Relaxed structures from a DFT study of C on Se's site in Sb2Se3 (Pnma)

They can include metastable forms and reference structures, such as a clean host or a free molecule. Learned potentials proposed many of the starting structures, and made any amorphous part.

A periodic cell (CSb48Se71), relaxed in r2SCAN+rVV10:
120
Lattice="0 11.9659 11.609 0 11.9659 -11.609 -12.0115 0 11.609" pbc="T T T"
Sb -0.036 12.959 -10.058
Se -0.511 11.024 -7.15
Se -0.514 14.892 -7.147
Sb -1.76 9 -5.305
Sb -1.729 12.956 -5.312
Sb -6.389 10.948 -3.797
Se -2.525 6.983 -3.505
Se -2.528 10.944 -3.492
Se -2.526 14.972 -3.495
Se -8.563 10.956 -2.257
Sb -0.289 3.071 -2.132
Sb -0.361 6.955 -1.887
Sb -0.327 10.936 -1.942
Sb -0.329 14.972 -1.941
Sb -0.362 18.961 -1.898
Se -5.393 8.934 -1.58
Se -5.362 12.957 -1.526
Se -1.503 4.919 -0.603
Se -1.539 8.945 -0.556
Se -1.5 12.953 -0.615
Se -1.536 16.974 -0.561
Se -1.507 20.993 -0.604
Sb -7.729 12.959 -0.461
Sb -7.722 8.966 -0.436
Sb -4.295 19.007 0.344
Sb -4.285 6.932 0.362
Sb -4.229 11.031 0.518
Sb -4.233 14.907 0.514
Se -10.413 11.053 0.84
Se -6.663 6.942 1.434
Se -6.668 14.974 1.448
Se -6.661 10.952 1.451
Se -3.47 5.007 2.217
Se -3.465 8.955 2.215
Se -3.466 16.979 2.203
Se -3.474 20.922 2.209
Se -3.466 12.97 2.254
Se -9.493 8.998 3.658
Se -9.492 16.93 3.663
Sb -5.607 4.975 3.802
Sb -5.617 8.949 3.768
Sb -5.603 16.988 3.774
Sb -5.605 20.956 3.803
Sb -5.793 12.972 4.202
Se -0.631 6.98 4.346
Se -0.631 10.95 4.331
Se -0.628 14.97 4.326
Se -0.631 18.934 4.354
Se -8.64 12.959 4.704
Se -4.445 2.989 5.184
Se -4.457 6.989 5.175
Se -4.4 10.883 5.177
Se -4.393 15.056 5.185
Se -4.445 18.944 5.177
Se -4.441 22.931 5.181
Sb -10.22 6.934 5.317
Sb -10.229 18.992 5.328
Sb -10.259 10.799 5.743
Sb -10.258 15.118 5.734
C -7.188 12.961 6.08
Sb -1.711 12.965 6.184
Sb -1.765 4.952 6.304
Sb -1.743 8.941 6.288
Sb -1.741 16.975 6.291
Se -7.536 0.99 6.407
Se -7.517 5.015 6.435
Se -7.555 9.031 6.354
Se -7.55 16.9 6.353
Se -7.513 20.899 6.437
Se -11.372 4.959 7.378
Se -11.407 8.858 7.42
Sb -6.537 11.229 7.407
Sb -6.547 14.695 7.411
Se -11.411 17.054 7.42
Se -11.394 12.959 7.478
Sb -6.392 2.996 7.807
Sb -6.357 7.012 7.834
Sb -6.355 18.906 7.84
Se -2.534 6.966 8.105
Se -2.499 10.993 8.068
Se -2.508 14.923 8.072
Se -8.586 11.063 9.239
Se -8.587 14.866 9.243
Se -8.567 2.985 9.347
Se -8.554 7.025 9.332
Se -8.556 18.895 9.332
Sb -0.289 10.875 9.486
Se -5.398 5.026 10.02
Se -5.367 9.032 10.061
Se -5.353 12.967 10.149
Se -5.364 16.889 10.07
Se -1.526 12.958 10.91
Sb -7.754 9.022 11.074
Sb -7.78 12.954 11.078
Sb -7.754 16.893 11.073
Sb -7.726 4.977 11.166
Sb -4.31 11.003 12.016
Sb -4.307 14.927 12.02
Se -10.486 6.903 12.307
Se -10.481 10.956 12.269
Se -10.481 14.962 12.27
Se -10.487 19.015 12.298
Se -10.412 2.894 12.455
Se -6.673 7.015 13.023
Se -6.665 10.972 13.111
Se -6.661 14.954 13.117
Sb -11.68 8.946 13.586
Sb -11.714 12.96 13.588
Sb -11.678 16.98 13.581
Sb -11.667 4.93 13.726
Sb -11.668 20.989 13.716
Se -3.485 12.958 13.853
Se -9.468 8.968 15.147
Se -9.47 16.947 15.148
Se -9.498 12.96 15.155
Sb -5.643 12.965 15.434
Sb -10.233 10.985 16.951
Sb -10.237 14.938 16.962
Se -11.357 12.957 18.892
Se -11.377 9 18.986

A periodic cell (CSb48Se71, charge +2), relaxed in r2SCAN+rVV10:
120
Lattice="0 11.9659 11.609 0 11.9659 -11.609 -12.0115 0 11.609" pbc="T T T"
Sb -0.045 12.972 -10.11
Se -0.624 11.012 -7.27
Se -0.631 14.937 -7.271
Sb -1.789 9.003 -5.394
Sb -1.749 12.971 -5.344
Sb -6.375 10.941 -3.847
Se -2.473 7.031 -3.562
Se -2.525 14.998 -3.551
Se -2.521 10.95 -3.548
Se -8.56 10.953 -2.284
Sb -0.29 3.073 -2.173
Sb -0.328 10.98 -1.997
Sb -0.33 14.962 -2.004
Sb -0.344 6.98 -1.882
Sb -0.351 18.953 -1.898
Se -5.367 12.962 -1.584
Se -5.378 8.947 -1.543
Se -1.515 12.975 -0.674
Se -1.499 4.968 -0.643
Se -1.538 8.986 -0.593
Se -1.538 16.956 -0.593
Se -1.495 20.968 -0.649
Sb -7.762 8.924 -0.51
Sb -7.741 12.963 -0.519
Sb -4.264 10.922 0.34
Sb -4.259 15.013 0.345
Sb -4.271 6.933 0.415
Sb -4.272 18.997 0.413
Se -10.414 11.062 0.806
Se -6.656 6.987 1.479
Se -6.612 10.989 1.459
Se -6.609 14.934 1.465
Se -3.329 12.963 2.092
Se -3.493 8.993 2.212
Se -3.485 16.936 2.211
Se -3.463 20.927 2.249
Se -3.464 5.001 2.253
Se -9.503 8.958 3.591
Sb -5.476 12.972 3.573
Se -9.496 16.981 3.586
Sb -5.644 5.012 3.81
Sb -5.653 9.013 3.764
Sb -5.641 16.921 3.77
Sb -5.64 20.921 3.811
Se -0.638 7.016 4.289
Se -0.631 10.978 4.301
Se -0.629 14.966 4.307
Se -0.63 18.927 4.303
Se -7.934 12.987 5.085
Se -4.475 3.013 5.186
Se -4.484 7.027 5.171
Se -4.518 11.027 5.16
Se -4.502 14.901 5.16
Se -4.476 18.904 5.171
Sb -10.218 19.055 5.242
Se -4.471 22.917 5.184
Sb -10.213 6.888 5.258
Sb -10.365 10.749 5.569
Sb -10.371 15.193 5.567
Sb -1.792 4.975 6.213
Sb -1.742 8.959 6.231
Sb -1.739 12.975 6.165
Sb -1.741 16.995 6.227
Se -7.539 0.995 6.407
Se -7.538 5.04 6.41
Se -7.579 9.068 6.389
Se -7.568 16.852 6.382
Se -7.54 20.885 6.405
C -7.227 12.961 6.75
Se -11.38 4.977 7.325
Se -11.359 8.936 7.269
Se -11.36 17.006 7.259
Se -11.402 12.975 7.401
Sb -6.378 7.059 7.74
Sb -6.387 11.122 7.672
Sb -6.379 14.793 7.683
Sb -6.387 18.858 7.741
Sb -6.374 3.008 7.761
Se -2.486 6.95 8.047
Se -2.516 10.984 8.04
Se -2.51 14.954 8.041
Se -8.561 3.005 9.322
Se -8.542 7.012 9.342
Se -8.519 11.017 9.323
Se -8.517 14.907 9.318
Se -8.552 18.904 9.336
Sb -0.286 10.89 9.423
Se -5.381 5.015 10.066
Se -5.338 8.983 10.135
Se -5.35 12.964 10.129
Se -5.34 16.94 10.131
Se -1.529 12.967 10.86
Sb -7.763 5.023 11.101
Sb -7.72 8.997 11.156
Sb -7.748 12.957 11.151
Sb -7.72 16.918 11.157
Sb -4.267 10.965 12.043
Sb -4.266 14.963 12.043
Se -10.463 10.98 12.216
Se -10.458 14.969 12.215
Se -10.494 6.946 12.261
Se -10.491 18.996 12.258
Se -10.415 2.914 12.419
Se -6.656 6.974 13.087
Se -6.637 10.966 13.114
Se -6.636 14.962 13.114
Sb -11.691 8.989 13.543
Sb -11.685 16.96 13.536
Sb -11.645 12.977 13.561
Sb -11.689 20.989 13.644
Sb -11.69 4.958 13.655
Se -3.475 12.964 13.862
Se -9.46 9.023 15.088
Se -9.474 12.974 15.139
Se -9.468 16.923 15.099
Sb -5.635 12.966 15.43
Sb -10.246 10.996 16.936
Sb -10.243 14.953 16.943
Se -11.377 9 18.928
Se -11.376 12.971 18.884

A periodic cell (CSb48Se71, charge +4), relaxed in r2SCAN+rVV10:
120
Lattice="0 11.9659 11.609 0 11.9659 -11.609 -12.0115 0 11.609" pbc="T T T"
Se -0.586 10.923 -7.269
Se -0.601 14.908 -7.291
Sb -1.711 8.917 -5.326
Sb -1.71 12.914 -5.317
Sb -6.333 10.889 -3.817
Se -2.534 6.929 -3.549
Se -2.555 10.908 -3.546
Se -2.562 14.911 -3.546
Se -8.505 10.867 -2.22
Sb -0.392 2.942 -1.97
Sb -0.374 6.91 -1.976
Sb -0.398 10.905 -1.972
Sb -0.401 14.91 -1.985
Sb -0.404 18.908 -1.989
Se -5.348 8.876 -1.41
Se -5.327 12.848 -1.372
Se -5.348 16.748 -1.377
Se -1.554 4.92 -0.611
Se -1.548 8.894 -0.599
Se -1.561 12.903 -0.601
Se -1.559 16.919 -0.595
Se -1.565 20.914 -0.596
Sb -7.78 8.839 -0.416
Sb -7.767 12.788 -0.414
Sb -4.232 6.964 0.468
Sb -4.26 10.911 0.455
Sb -4.236 14.862 0.497
Sb -4.235 18.719 0.487
Se -10.484 10.926 0.612
Se -6.66 6.744 1.393
Se -6.628 10.823 1.575
Se -6.618 14.855 1.615
Sb -11.598 12.931 2.034
Se -3.494 4.777 2.286
Se -3.501 8.78 2.29
Se -3.517 20.854 2.282
Se -3.526 12.822 2.365
Se -3.508 16.862 2.353
Sb -5.854 12.996 3.541
Se -9.443 8.937 3.572
Se -9.414 12.92 3.602
Se -9.47 16.914 3.589
Sb -5.745 8.751 3.783
Sb -5.709 4.779 3.873
Sb -5.688 16.901 3.925
Sb -5.717 20.891 3.894
Se -0.656 6.954 4.289
Se -0.681 10.921 4.29
Se -0.682 14.92 4.271
Se -0.633 18.897 4.271
Se -4.493 6.725 5.143
Se -4.609 10.813 5.076
Se -4.484 2.82 5.22
Se -4.656 14.856 5.187
Se -4.459 18.955 5.189
Se -4.467 22.855 5.2
Sb -10.279 6.894 5.345
Sb -10.234 10.896 5.385
Sb -10.259 14.957 5.386
Sb -10.306 18.953 5.38
Sb -1.723 8.962 6.215
Sb -1.773 12.962 6.191
Sb -1.761 16.899 6.242
Sb -1.742 4.96 6.279
Se -7.595 4.701 6.396
Se -7.567 20.945 6.428
Se -7.493 8.675 6.509
Se -7.557 17.066 6.458
Se -11.389 4.932 7.279
Se -11.341 8.908 7.326
Se -11.371 16.917 7.327
Se -11.363 12.918 7.375
Sb -5.291 9.833 7.494
Sb -6.394 6.615 7.745
Sb -6.332 2.788 7.757
Sb -6.328 19.008 7.805
Sb -6.444 15.175 7.918
Se -2.556 6.933 8.049
Se -2.556 14.923 8.035
Se -2.49 10.985 8.05
C -6.472 11.313 8.686
Se -8.251 11.038 8.975
Se -8.521 2.784 9.35
Se -8.689 14.859 9.273
Se -8.539 18.922 9.344
Se -8.519 6.742 9.38
Se -5.565 12.589 9.682
Sb -0.326 10.937 9.759
Se -5.457 16.736 9.861
Se -5.319 8.726 10.254
Se -1.556 12.925 11.028
Sb -7.834 4.781 11.083
Sb -7.817 16.871 11.099
Sb -7.896 12.916 11.157
Sb -7.666 8.688 11.364
Sb -4.235 10.723 12.113
Se -10.467 2.945 12.241
Se -10.454 6.928 12.226
Se -10.423 10.94 12.163
Sb -4.145 14.791 12.241
Se -10.463 14.9 12.208
Se -10.478 18.91 12.228
Se -6.677 14.766 12.907
Se -6.708 10.894 12.981
Se -6.719 6.872 13.087
Sb -11.628 12.903 13.537
Sb -11.622 4.93 13.622
Sb -11.606 8.93 13.571
Sb -11.637 16.921 13.604
Sb -11.63 20.889 13.646
Se -3.494 12.815 13.939
Se -9.469 8.941 15.163
Se -9.492 12.904 15.154
Se -9.467 16.896 15.15
Sb -5.71 12.832 15.505
Sb -10.312 10.948 16.958
Sb -10.325 14.89 16.958
Se -7.569 12.819 18.04
Se -11.387 8.943 18.918
Se -11.413 12.93 18.859

A periodic cell (CSb48Se71, charge -1, atomic moments summing to 0.6 μB), relaxed in r2SCAN+rVV10:
120
Lattice="0 11.9659 11.609 0 11.9659 -11.609 -12.0115 0 11.609" pbc="T T T"
Se -0.64 10.954 -7.307
Se -0.644 14.947 -7.313
Sb -1.754 8.976 -5.406
Sb -1.76 12.953 -5.365
Sb -6.386 10.924 -3.835
Se -2.536 6.967 -3.578
Se -2.526 10.952 -3.572
Se -2.529 14.953 -3.572
Sb -0.359 2.98 -2.017
Sb -0.361 6.972 -2.001
Sb -0.331 10.959 -2.03
Sb -0.33 14.948 -2.031
Sb -0.363 18.931 -2.003
Se -5.414 12.95 -1.659
Se -5.421 8.891 -1.642
Se -1.541 4.971 -0.651
Se -1.541 8.963 -0.665
Se -1.506 12.955 -0.68
Se -1.541 16.941 -0.664
Se -1.541 20.927 -0.648
Sb -7.731 9.017 -0.458
Sb -7.765 12.954 -0.549
Sb -4.297 6.975 0.359
Sb -4.3 18.941 0.367
Sb -4.232 11.046 0.468
Sb -4.234 14.868 0.474
Se -10.469 10.948 0.614
Se -6.701 10.963 1.329
Se -6.702 14.936 1.338
Se -6.662 7 1.453
Sb -11.636 12.951 1.959
Se -3.464 5.063 2.246
Se -3.5 9.035 2.199
Se -3.625 12.951 2.214
Se -3.499 16.872 2.203
Se -3.464 20.851 2.251
Se -9.499 8.961 3.536
Se -9.498 16.941 3.532
Se -9.472 12.952 3.559
Sb -5.639 5.028 3.795
Sb -5.658 9.028 3.785
Sb -5.659 16.886 3.794
Sb -5.64 20.889 3.802
Se -0.651 6.975 4.287
Se -0.637 10.964 4.276
Se -0.64 14.938 4.281
Se -0.648 18.926 4.292
Sb -6.135 12.955 4.625
Se -4.438 10.989 5.137
Se -4.435 14.92 5.136
Se -4.478 3.038 5.167
Se -4.483 7.072 5.15
Se -4.479 18.838 5.152
Se -4.476 22.876 5.167
Sb -10.271 6.944 5.346
Sb -10.273 18.963 5.344
Sb -10.264 10.922 5.353
Sb -10.268 14.987 5.351
Sb -1.754 4.96 6.204
Sb -1.754 8.949 6.235
Sb -1.725 12.951 6.22
Sb -1.755 16.957 6.237
Se -7.535 0.985 6.384
Se -7.551 5.072 6.407
Se -7.559 9.147 6.359
Se -7.559 16.752 6.36
Se -7.549 20.831 6.407
C -6.84 12.949 6.674
Se -11.374 4.965 7.27
Se -11.382 8.95 7.264
Se -11.39 12.951 7.303
Se -11.38 16.957 7.261
Sb -6.364 11.117 7.742
Sb -6.364 14.777 7.748
Sb -6.388 3.008 7.771
Sb -6.42 7.058 7.793
Sb -6.419 18.839 7.792
Se -2.536 6.973 8.028
Se -2.527 10.962 8.041
Se -2.526 14.937 8.041
Se -8.587 3.013 9.279
Se -8.583 7.089 9.324
Se -8.512 11.063 9.343
Se -8.51 14.844 9.347
Se -8.586 18.809 9.318
Se -8.583 22.89 9.281
Sb -0.36 10.953 9.592
Se -5.422 5.044 9.977
Se -5.334 8.99 10.167
Se -5.319 12.952 10.232
Se -5.33 16.913 10.164
Se -1.519 12.948 10.973
Sb -7.749 8.957 11.125
Sb -7.746 16.946 11.124
Sb -7.734 4.91 11.158
Sb -7.726 12.948 11.213
Sb -4.238 10.957 12.109
Sb -4.236 14.957 12.104
Se -10.473 2.983 12.221
Se -10.485 6.966 12.218
Se -10.487 10.958 12.212
Se -10.486 14.948 12.212
Se -10.485 18.937 12.217
Se -6.668 6.943 13.062
Se -6.601 10.948 13.197
Se -6.598 14.961 13.193
Sb -11.669 4.977 13.58
Sb -11.674 8.967 13.558
Sb -11.704 12.953 13.559
Sb -11.673 16.94 13.556
Sb -11.669 20.929 13.58
Se -3.423 12.954 13.91
Se -9.492 8.962 15.123
Se -9.499 12.951 15.112
Se -9.494 16.94 15.127
Sb -5.64 12.96 15.408
Sb -10.26 10.968 16.927
Sb -10.261 14.938 16.929
Se -11.372 8.97 18.876
Se -11.356 12.948 18.887

A periodic cell (CSb48Se71, charge +1, atomic moments summing to 0.5 μB), relaxed in r2SCAN+rVV10:
120
Lattice="0 11.9659 11.609 0 11.9659 -11.609 -12.0115 0 11.609" pbc="T T T"
Sb -0.036 12.973 -10.111
Se -0.542 11.02 -7.232
Se -0.55 14.924 -7.238
Sb -1.768 9.024 -5.382
Sb -1.7 12.973 -5.365
Sb -6.372 10.946 -3.839
Se -2.511 7.031 -3.558
Se -2.491 10.96 -3.548
Se -2.487 14.984 -3.549
Se -8.568 10.946 -2.303
Sb -0.314 3.083 -2.202
Sb -0.293 10.968 -1.995
Sb -0.292 14.973 -1.994
Sb -0.36 6.975 -1.92
Sb -0.355 18.966 -1.918
Se -5.378 8.937 -1.579
Se -5.361 12.963 -1.606
Se -1.476 12.975 -0.677
Se -1.506 4.962 -0.645
Se -1.527 8.988 -0.605
Se -1.526 16.956 -0.602
Se -1.502 20.979 -0.641
Sb -7.748 8.919 -0.523
Sb -7.731 12.962 -0.54
Sb -4.273 6.923 0.389
Sb -4.23 10.934 0.367
Sb -4.229 15.002 0.371
Sb -4.278 19.016 0.391
Se -10.402 11.069 0.795
Se -6.614 10.985 1.431
Se -6.614 14.947 1.43
Se -6.65 6.981 1.463
Se -3.312 12.962 2.086
Se -3.459 5.017 2.244
Se -3.478 9.011 2.217
Se -3.48 16.925 2.215
Se -3.463 20.918 2.246
Sb -5.558 12.974 3.529
Se -9.484 8.975 3.594
Se -9.489 16.976 3.595
Sb -5.629 5.008 3.802
Sb -5.651 9.004 3.755
Sb -5.647 16.932 3.763
Sb -5.633 20.929 3.803
Se -0.627 7 4.289
Se -0.658 10.966 4.291
Se -0.655 14.978 4.291
Se -0.631 18.939 4.299
Se -8.106 12.971 4.988
Se -4.554 11.031 5.143
Se -4.541 14.906 5.142
Se -4.458 3.015 5.184
Se -4.477 7.035 5.167
Se -4.48 18.899 5.171
Se -4.459 22.912 5.186
Sb -10.214 6.92 5.252
Sb -10.221 19.029 5.261
Sb -10.275 10.782 5.636
Sb -10.28 15.168 5.63
Sb -1.757 12.975 6.14
Sb -1.762 4.954 6.227
Sb -1.759 8.932 6.227
Sb -1.765 17.014 6.226
Se -7.543 0.995 6.405
Se -7.537 5.046 6.412
Se -7.586 9.064 6.382
Se -7.582 16.862 6.38
Se -7.536 20.879 6.411
C -7.308 12.96 6.674
Se -11.403 4.973 7.323
Se -11.378 8.916 7.309
Se -11.37 17.031 7.31
Se -11.357 12.971 7.404
Sb -6.424 11.166 7.586
Sb -6.425 14.753 7.59
Sb -6.372 3.006 7.766
Sb -6.376 7.053 7.751
Sb -6.375 18.869 7.752
Se -2.499 6.949 8.049
Se -2.528 10.982 8.017
Se -2.537 14.955 8.023
Se -8.567 3.014 9.307
Se -8.543 7.034 9.342
Se -8.537 11.024 9.331
Se -8.534 14.906 9.331
Se -8.546 18.888 9.335
Sb -0.31 10.886 9.41
Se -5.381 5.023 10.037
Se -5.338 8.994 10.142
Se -5.336 16.932 10.14
Se -5.346 12.966 10.153
Se -1.53 12.967 10.865
Sb -7.753 5.032 11.091
Sb -7.762 12.96 11.131
Sb -7.729 9.027 11.156
Sb -7.725 16.893 11.156
Sb -4.282 10.979 12.042
Sb -4.275 14.952 12.044
Se -10.47 10.976 12.234
Se -10.469 14.972 12.235
Se -10.494 6.938 12.256
Se -10.493 19 12.254
Se -10.403 2.906 12.402
Se -6.654 6.983 13.072
Se -6.639 10.967 13.141
Se -6.634 14.961 13.139
Sb -11.694 8.973 13.537
Sb -11.699 16.973 13.538
Sb -11.688 12.976 13.553
Sb -11.668 4.942 13.652
Sb -11.667 21.001 13.651
Se -3.478 12.966 13.869
Se -9.481 9.011 15.101
Se -9.493 12.966 15.131
Se -9.479 16.928 15.102
Sb -5.638 12.967 15.443
Sb -10.272 10.995 16.922
Sb -10.269 14.944 16.924
Se -11.399 9.002 18.936
Se -11.402 12.97 18.873

A periodic cell (CSb48Se71, charge +3, atomic moments summing to 0.5 μB), relaxed in r2SCAN+rVV10:
120
Lattice="0 11.9659 11.609 0 11.9659 -11.609 -12.0115 0 11.609" pbc="T T T"
Se -0.594 10.928 -7.259
Se -0.615 14.911 -7.27
Sb -1.719 8.928 -5.332
Sb -1.724 12.926 -5.324
Sb -6.341 10.889 -3.828
Se -2.526 6.925 -3.548
Se -2.555 10.913 -3.54
Se -2.556 14.923 -3.539
Se -8.511 10.877 -2.232
Sb -0.38 2.943 -1.974
Sb -0.364 6.915 -1.969
Sb -0.393 10.912 -1.984
Sb -0.393 14.912 -1.973
Sb -0.396 18.917 -1.992
Se -5.36 8.874 -1.442
Se -5.344 12.865 -1.41
Se -5.34 16.792 -1.388
Se -1.547 4.921 -0.613
Se -1.543 8.896 -0.606
Se -1.561 12.906 -0.608
Se -1.557 16.927 -0.608
Se -1.562 20.926 -0.604
Sb -7.788 8.841 -0.44
Sb -7.771 12.823 -0.426
Sb -4.242 6.973 0.447
Sb -4.277 10.911 0.411
Sb -4.242 14.892 0.488
Sb -4.24 18.755 0.526
Se -10.474 10.933 0.623
Se -6.665 6.746 1.376
Se -6.632 10.831 1.537
Se -6.623 14.856 1.593
Sb -11.598 12.938 2.025
Se -3.483 4.818 2.285
Se -3.515 8.798 2.258
Se -3.521 12.822 2.316
Se -3.501 20.865 2.294
Se -3.501 16.854 2.355
Se -9.452 8.952 3.575
Se -9.426 12.923 3.615
Sb -5.809 12.987 3.559
Se -9.487 16.908 3.591
Sb -5.743 8.778 3.786
Sb -5.697 4.796 3.862
Sb -5.702 16.884 3.912
Sb -5.704 20.867 3.87
Se -0.651 6.962 4.299
Se -0.664 10.922 4.286
Se -0.664 14.92 4.264
Se -0.633 18.906 4.285
Se -4.571 10.827 5.049
Se -4.493 6.761 5.137
Se -4.481 2.847 5.224
Se -4.634 14.829 5.181
Se -4.47 18.921 5.199
Se -4.467 22.855 5.198
Sb -10.272 6.909 5.345
Sb -10.245 10.905 5.41
Sb -10.263 14.955 5.393
Sb -10.294 18.941 5.383
Sb -1.724 8.961 6.224
Sb -1.759 12.972 6.192
Sb -1.759 16.909 6.245
Sb -1.743 4.967 6.282
Se -7.595 4.738 6.396
Se -7.571 20.932 6.422
Se -7.494 8.723 6.487
Se -7.546 17.01 6.456
Se -11.382 4.936 7.274
Se -11.353 8.915 7.33
Se -11.372 16.923 7.33
Se -11.377 12.917 7.373
Sb -5.316 9.906 7.517
Sb -6.4 6.662 7.732
Sb -6.348 2.819 7.787
Sb -6.344 18.967 7.777
Se -2.477 10.996 8.049
Se -2.546 14.923 8.037
Sb -6.44 15.092 7.961
Se -2.559 6.951 8.055
C -6.482 11.405 8.583
Se -8.219 10.926 9.135
Se -8.692 14.817 9.288
Se -8.548 18.904 9.337
Se -8.523 2.843 9.37
Se -8.516 6.796 9.379
Sb -0.316 10.94 9.748
Se -5.564 12.619 9.738
Se -5.456 16.721 9.856
Se -5.309 8.748 10.26
Se -1.542 12.93 11.029
Sb -7.792 4.862 11.133
Sb -7.814 16.843 11.092
Sb -7.865 12.842 11.182
Sb -7.696 8.807 11.266
Sb -4.248 10.744 12.082
Se -10.46 2.954 12.246
Se -10.458 6.912 12.238
Se -10.425 10.932 12.167
Sb -4.146 14.814 12.248
Se -10.468 14.92 12.218
Se -10.482 18.919 12.229
Se -6.656 14.781 12.941
Se -6.689 10.89 13.036
Se -6.688 6.89 13.121
Sb -11.641 4.933 13.614
Sb -11.605 8.927 13.581
Sb -11.62 12.909 13.551
Sb -11.651 16.925 13.594
Sb -11.636 20.895 13.643
Se -3.478 12.835 13.938
Se -9.477 16.914 15.146
Se -9.462 8.93 15.159
Se -9.477 12.911 15.15
Sb -5.686 12.847 15.494
Sb -10.295 10.941 16.954
Sb -10.311 14.902 16.959
Se -7.561 12.843 18.045
Se -11.382 8.952 18.915
Se -11.394 12.933 18.856

A periodic cell (CSb24Se35, charge +2), relaxed in r2SCAN+rVV10 with forces of up to 0.24 eV/Å left:
60
Lattice="0 0 -11.609 0 -11.9659 0 -12.0115 0 0" pbc="T T T"
Sb -4.319 -5.154 -11.211
Sb -4.186 -8.912 -11.061
Sb -4.21 -1.211 -11.111
Se -10.431 -0.87 -11.084
Se -10.481 -8.877 -11.033
Se -10.495 -4.904 -11.033
Se -6.64 -9.063 -10.165
Se -6.762 -5.017 -10.214
Se -6.673 -1.087 -10.157
Sb -11.612 -10.863 -9.681
Sb -11.703 -6.866 -9.667
Sb -11.6 -2.926 -9.609
Se -3.484 -11.05 -9.316
Se -3.59 -7.049 -9.313
Se -3.521 -3.071 -9.328
Se -9.452 -10.861 -8.074
Sb -5.766 -10.909 -8.083
Se -9.533 -6.874 -8.103
Se -9.448 -2.85 -8.079
Sb -5.753 -3.051 -7.807
Sb -5.936 -7.025 -7.547
Se -0.65 -8.836 -7.375
Se -0.593 -4.825 -7.401
Se -0.585 -0.871 -7.322
Se -4.504 -5.049 -6.504
Se -4.611 -0.953 -6.519
Se -4.714 -9.068 -6.448
Sb -10.298 -8.843 -6.299
Sb -10.23 -4.907 -6.283
Sb -10.235 -0.897 -6.247
Sb -1.739 -10.763 -5.451
Sb -1.761 -6.802 -5.402
Sb -1.724 -2.805 -5.429
Se -7.583 -7.102 -5.22
Se -7.515 -3.045 -5.08
Se -11.376 -6.831 -4.395
Se -11.369 -2.868 -4.367
Se -11.407 -10.808 -4.348
Sb -5.472 -1.702 -4.053
Sb -6.416 -5.199 -3.909
Sb -6.48 -9.669 -3.626
Se -2.551 -8.809 -3.638
Se -2.537 -4.828 -3.62
Se -2.45 -0.795 -3.616
C -6.653 -0.021 -3.129
Se -8.307 -0.773 -2.434
Se -8.631 -9.114 -2.259
Se -8.565 -5.103 -2.296
Sb -0.396 -8.812 -2.037
Sb -0.4 -4.809 -2.031
Sb -0.31 -0.809 -1.976
Se -5.559 -11.228 -1.637
Se -5.349 -7.083 -1.487
Se -5.339 -3.109 -1.465
Se -1.56 -10.795 -0.673
Se -1.577 -6.804 -0.669
Se -1.546 -2.79 -0.659
Sb -7.784 -7.034 -0.523
Sb -7.738 -3.098 -0.481
Sb -8.006 -11.059 -0.252

A periodic cell (CSb24Se35, charge +2), relaxed in r2SCAN+rVV10 with forces of up to 0.23 eV/Å left:
60
Lattice="0 0 -11.609 0 -11.9659 0 -12.0115 0 0" pbc="T T T"
Sb -4.35 -5.19 -11.217
Sb -4.208 -8.95 -11.065
Sb -4.246 -1.25 -11.125
Se -10.455 -0.846 -11.07
Se -10.494 -8.832 -11.015
Se -10.512 -4.852 -11.021
Se -6.664 -9.108 -10.181
Se -6.8 -5.06 -10.232
Se -6.706 -1.13 -10.163
Sb -11.609 -10.822 -9.656
Sb -11.709 -6.826 -9.65
Sb -11.633 -2.879 -9.606
Se -3.513 -11.092 -9.332
Se -3.614 -7.08 -9.315
Se -3.554 -3.113 -9.342
Sb -5.795 -10.965 -8.099
Se -9.548 -6.819 -8.081
Se -9.48 -2.808 -8.059
Se -9.458 -10.804 -8.046
Sb -5.783 -3.1 -7.807
Sb -5.943 -7.079 -7.552
Se -0.677 -8.789 -7.362
Se -0.622 -4.785 -7.368
Se -0.607 -0.822 -7.301
Se -4.711 -9.124 -6.467
Se -4.521 -5.1 -6.509
Se -4.62 -1.004 -6.542
Sb -10.323 -8.771 -6.276
Sb -10.261 -4.825 -6.266
Sb -10.257 -0.832 -6.228
Sb -1.757 -10.711 -5.43
Sb -1.771 -6.751 -5.384
Sb -1.737 -2.756 -5.409
Se -7.566 -7.184 -5.189
Se -7.509 -3.101 -5.09
Se -11.393 -6.787 -4.359
Se -11.377 -2.82 -4.351
Se -11.421 -10.771 -4.333
Sb -5.467 -1.722 -4.066
Sb -6.41 -5.239 -3.891
Sb -6.463 -9.636 -3.652
Se -2.57 -8.77 -3.622
Se -2.557 -4.785 -3.601
Se -2.481 -0.753 -3.598
C -6.649 -0.034 -3.162
Se -8.309 -0.799 -2.486
Se -8.64 -9.148 -2.28
Se -8.58 -5.138 -2.307
Sb -0.41 -8.775 -2.029
Sb -0.415 -4.773 -2.016
Sb -0.333 -0.767 -1.953
Se -5.577 -11.267 -1.651
Se -5.374 -7.128 -1.497
Se -5.361 -3.153 -1.482
Se -1.587 -6.768 -0.658
Se -1.564 -10.758 -0.643
Se -1.562 -2.749 -0.638
Sb -7.811 -7.089 -0.534
Sb -7.761 -3.146 -0.5
Sb -8.004 -11.108 -0.293
